Calculated properties

Ba1 In2 La2 Se7 (Pbam) / BEEF-vdW / length of lattice vector a: 12.375 angstrom / b lattice parameter: 13.187 angstrom / c-axis length: 4.257 angstrom
CaZnOS (P63mc) / optB88-vdW / length of lattice vector a: 3.757 angstrom / c-axis length: 11.399 angstrom; vs measured: a = 3.757, c = 11.404 Å
CaCl2-type CaBr2 (Pnnm) / rVV10 / length of lattice vector a: 6.520 angstrom / b lattice parameter: 6.945 angstrom / c-axis length: 4.317 angstrom; vs measured: a = 6.584, b = 6.871, c = 4.342 Å (diffraction, on the paper's own axes)
downeyite (SeO2) / HSE06+D3 / length of lattice vector a: 8.286 angstrom / c-axis length: 5.028 angstrom; vs measured: a = 8.37, c = 5.062 Å (tetragonal)
Pt5Se4 (P21/c) / AM05 / length of lattice vector a: 6.548 angstrom / b lattice parameter: 4.637 angstrom / c-axis length: 11.080 angstrom / unit-cell angle β: 101.30 deg; vs measured: a = 6.577, b = 4.61, c = 11.122 Å (X-ray diffraction, on the paper's own axes)
Ce1 O4 P1 (P2_1/c) / MS2 / length of lattice vector a: 6.440 angstrom / b lattice parameter: 7.028 angstrom / c-axis length: 8.191 angstrom / unit-cell angle β: 126.09 deg; vs measured: b = 7.025 Å (powder X-ray diffraction, on the paper's own axes)
As2 Zn3 (P4_2/nmc) / PBE0 / length of lattice vector a: 8.379 angstrom / c-axis length: 11.794 angstrom; vs measured: a = 8.32, c = 11.76 Å (Zn3P2 type)
hexagonal CuS / DFT (PBE) / length of lattice vector a: 3.806 angstrom / c-axis length: 16.527 angstrom; vs measured: a = 3.792, c = 16.34 Å (covellite)
Rb2AgVS4 (Fddd) / AM05 / length of lattice vector a: 5.723 angstrom / b lattice parameter: 13.624 angstrom / c-axis length: 23.617 angstrom; vs measured: a = 5.82, b = 13.359, c = 23.184 Å (diffraction, on the paper's own axes)
hcp Cd / r2SCAN0 / length of lattice vector a: 2.977 angstrom / c-axis length: 5.644 angstrom; vs measured: a = 2.98, c = 5.62 Å (hexagonal)
C15 ScAl2 (Fd-3m) / SCAN / length of lattice vector a: 7.551 angstrom; vs measured: a = 7.579 Å (MgCu2 type)
CsCl-type TmCd (Pm-3m) / HSE06 hybrid DFT / length of lattice vector a: 3.690 angstrom; vs measured: a = 3.663 Å (CsCl type, 298 K)
In1 Li1 S2 (Pna2_1) / r2SCAN+D3 / length of lattice vector a: 6.891 angstrom / b lattice parameter: 8.033 angstrom / c-axis length: 6.479 angstrom; vs measured: a = 6.887, b = 8.05, c = 6.474 Å (diffraction, on the paper's own axes)
K1 Nb1 O3 (Pm-3m) / PBE0 / length of lattice vector a: 3.981 angstrom; vs measured: a = 4.007 Å (cubic perovskite)
L12 ZrRh3 / HSE06+D3 / length of lattice vector a: 3.858 angstrom; vs measured: a = 3.92 Å (diffraction)
C1 Cu1 N1 S1 (Pbca) / DFT-LDA / length of lattice vector a: 6.375 angstrom / b lattice parameter: 10.833 angstrom / c-axis length: 6.967 angstrom; vs measured: a = 6.662, b = 10.994, c = 7.224 Å (diffraction, on the paper's own axes)
Ag6Mo10O33 (P-1) / DFT-LDA (remark: it relaxed far from the starting structure) / length of lattice vector a: 7.434 angstrom / b lattice parameter: 8.338 angstrom / c-axis length: 11.223 angstrom / α: 74.73 deg / unit-cell angle β: 75.37 deg / unit-cell parameter γ: 72.58 deg
Cd1 Se4 Sn1 Tl2 (I-42m) / OFR2 / length of lattice vector a: 8.016 angstrom / c-axis length: 6.858 angstrom; vs measured: a = 8.048, c = 6.857 Å (X-ray diffraction)
Ge1 Li2 O3 (Cmc2_1) / optB86b-vdW / length of lattice vector a: 9.628 angstrom / b lattice parameter: 5.475 angstrom / c-axis length: 4.884 angstrom; vs measured: a = 9.634, b = 5.481, c = 4.843 Å (diffraction, on the paper's own axes)
Tl3AsS4 fangite / r2SCAN meta-GGA / length of lattice vector a: 9.054 angstrom / b lattice parameter: 10.962 angstrom / c-axis length: 9.203 angstrom; vs measured: a = 8.894, b = 10.855, c = 9.079 Å (diffraction, on the paper's own axes)
L12 TiRh3 / r2SCAN0 / length of lattice vector a: 3.788 angstrom; vs measured: a = 3.815 Å (77.5 to 80 at% Rh, annealed 600 to 1630 C)
half-Heusler TiCoSb / DFT (PBE) / length of lattice vector a: 5.892 angstrom; vs measured: a = 5.872 Å (MgAgAs type (half-Heusler))
In1 K1 O6 Te2 (Pnma) / rev-vdW-DF2 / length of lattice vector a: 13.258 angstrom / b lattice parameter: 5.906 angstrom / c-axis length: 8.192 angstrom; vs measured: a = 13.304, b = 5.834, c = 8.251 Å (298 K, diffraction, on the paper's own axes)
stibiocolumbite (NbSbO4) / PBE+D3 / length of lattice vector a: 5.586 angstrom / b lattice parameter: 4.934 angstrom / c-axis length: 11.858 angstrom; vs measured: a = 5.557, b = 4.932, c = 11.795 Å (diffraction, on the paper's own axes)
As1 K3 Se11 Ta2 (Cc) / r2SCAN meta-GGA / length of lattice vector a: 15.061 angstrom / b lattice parameter: 13.208 angstrom / c-axis length: 10.045 angstrom / unit-cell angle β: 99.93 deg
Ag8 Se6 Sn1 (Pmn2_1) / vdW-DF2 (remark: it relaxed far from the starting structure) / length of lattice vector a: 8.339 angstrom / b lattice parameter: 8.237 angstrom / c-axis length: 11.857 angstrom; vs measured: a = 7.917, b = 7.822, c = 11.045 Å (on the paper's own axes)
face-centered cubic Ir / revPBE / length of lattice vector a: 3.882 angstrom; vs measured: a = 3.839 Å (293 K)
K3 Na1 Se8 Sn3 (P4/nbm) / r2SCAN0 / length of lattice vector a: 8.219 angstrom / c-axis length: 13.742 angstrom
rock-salt LiCl / MS2 / length of lattice vector a: 5.086 angstrom; vs measured: a = 5.14 Å (cubic, 298 K, asymmetric X-ray film method)
LaOBr (P4/nmm) / BEEF-vdW / length of lattice vector a: 4.116 angstrom / c-axis length: 8.687 angstrom; vs measured: a = 4.159 Å (PbFCl type)
P2 Se6 Sn2 (P2_1/c) / LAK (remark: it relaxed far from the starting structure) / length of lattice vector a: 7.047 angstrom / b lattice parameter: 8.018 angstrom / c-axis length: 12.477 angstrom / unit-cell angle β: 124.06 deg; vs measured: a = 6.81, b = 7.679, c = 11.706 Å (diffraction structure determination, on the paper's own axes)
Th7Rh3 (P63mc) / vdW-DF3-opt2 / length of lattice vector a: 9.967 angstrom / c-axis length: 6.242 angstrom; vs measured: a = 10.031, c = 6.287 Å (D102)